Computed values

Within r²SCANh, La7InAl7VO24 in P1 is found to have a mean atomic volume of 11.2 Å^3/atom.
3R-MoS2 in R3m was studied in r²SCAN+rVV10, where its mean atomic volume equals 18.0 Å^3/atom. When it is measured, the volume is 17.68 Å³/atom (diffraction).
Within r²SCAN, Ag2In2TeS3 in C2 is found to have a mean atomic volume of 26.7 Å^3/atom.
Within r²SCAN, LaBiTe in P4/nmm is found to have a mean atomic volume of 33.0 Å^3/atom.
Within r²SCAN+rVV10, Sr2Ga7Ge in P-4m2 is found to have a mean atomic volume of 20.9 Å^3/atom.
Within GGA-PBEsol, Sc4Mg3 in I4/mmm is found to have a mean atomic volume of 23.2 Å^3/atom.
Within r²SCAN, Ti3NbAl2 in P-3m1 is found to have a mean atomic volume of 16.6 Å^3/atom.
Y16Zr15SiO56 in R-3m was studied in r²SCAN, where its mean atomic volume equals 12.9 Å^3/atom.
Tc2FeCo in F-43m was studied in r²SCAN, where its mean atomic volume equals 13.3 Å^3/atom.
Within r²SCAN, ZrMoO5 in C2/c is found to have a mean atomic volume of 16.5 Å^3/atom.
Within r²SCAN+rVV10, Cu2CdSnTe3Se in Cm is found to have a mean atomic volume of 28.3 Å^3/atom.
Within r²SCAN+rVV10, Ba3Hf2O7 in I4/mmm is found to have a mean atomic volume of 15.7 Å^3/atom.
NiCuSb2 in Pmma was studied in r²SCAN, where its mean atomic volume equals 18.2 Å^3/atom. Experiment gives NiCuSb2 (P-3m1) a volume of 18.26 Å³/atom (diffraction).
Sr3IrZn3 in C2/m was studied in r²SCAN+rVV10, where its mean atomic volume equals 26.5 Å^3/atom.
Within r²SCAN+rVV10, Pb3Sn in P-4m2 is found to have a mean atomic volume of 39.5 Å^3/atom.
Pb7ZnSn8Te16 in Cm was studied in HSEsol, where its mean atomic volume equals 32.3 Å^3/atom.